compound & space group & measured & functional & remark & E_f [eV per atom] \\
\hline
hafnium titanium phosphide (Hf2Ti2P5) & C2/m & - & DFT-PBEsol & - & -1.02 \\
BiSc4Te2S & Pmmm & - & DFT-PBEsol & - & -1.20 \\
tin selenide (Sn6Se5) & C2/m & - & r²SCAN-L & doubtful: it includes the strain energy of another functional's geometry & -0.28 \\
Au2In2Bi & Cmc21 & - & DFT-r2SCAN & - & -0.14 \\
La4AsTe3 & I4/mmm & - & r²SCAN+rVV10+SOC & - & -1.85 \\
nickel germanide (Ni2Ge) & P-62m & Ni2Ge (Pnma): formation enthalpy = -26.3 kcal/mol (298 K) & DFT-r2SCAN & - & -0.28 \\
Pt3CuAl2 & P4/mmm & - & DFT-HSE06 & doubtful: it includes the strain energy of another functional's geometry & -0.92 \\
half-Heusler RhHfAs & - & - & r²SCAN+SOC & - & -1.07 \\
ordered ZrTe0.5Se0.5 & Pmc2_1 & - & DFT-PBEsol & - & -1.11 \\
TaPd3 & Pmmn & TaPd3 (I4/mmm): formation enthalpy = -144.4 kJ/mol (direct synthesis calorimetry at 1473 K) & MS-PBEl & doubtful: it includes the strain energy of another functional's geometry & -0.52 \\
Tl3Cs2I2Br3 & C2/m & - & DFT-HSE06 & - & -1.28 \\
magnesium zirconium oxide (MgZrO3) & R-3 & - & DFT-r2SCAN & - & -3.37 \\
Sn3Ge3S2Te4 & Cm & - & WC & doubtful: it includes the strain energy of another functional's geometry & -0.21 \\
aluminum tantalum oxide (AlTaO4) & P2/c & - & SCAN & doubtful: it includes the strain energy of another functional's geometry & -3.25 \\
Hf-Zr-Al compound HfZrAl3 & C2 & - & PET-OMat-S (machine-learned potential) & - & -0.48 \\
magnesium lead tin sulfide (Mg2Pb2SnS5) & R3m & - & r²SCAN+rVV10+SOC & doubtful: it includes the strain energy of another functional's geometry & -0.98 \\
Zr4SnC2Sb & P-6m2 & - & DFT-r2SCAN & - & -0.92 \\
Mg-Mn-Rh compound MgMn2Rh3 & P4/mmm & - & DFT-PBEsol & - & -0.20 \\
Mo-Co-Ir compound Mo8Co3Ir5 & Fmm2 & - & SevenNet-0 (machine-learned potential) & - & -0.24 \\
Ta-Ti-V-W compound TaTi3V6W2 & R3m & - & PET-OMAD-S (machine-learned potential) & - & -0.01 \\
indium selenide (In3Se4) & Fd-3m & - & DFT (LDA) & - & -0.47 \\
Pb3Ti8SiN4 & R-3m & - & MACE-MPA-0 (machine-learned potential) & - & -0.98 \\
ordered W0.75Mo0.25C & P-6m2 & - & r²SCAN+SOC & doubtful: it includes the strain energy of another functional's geometry & -0.21 \\
Ir-Pt-Ga compound Ir3PtGa4 & P4/mmm & - & DFT-HSE06 & doubtful: it includes the strain energy of another functional's geometry & -0.60 \\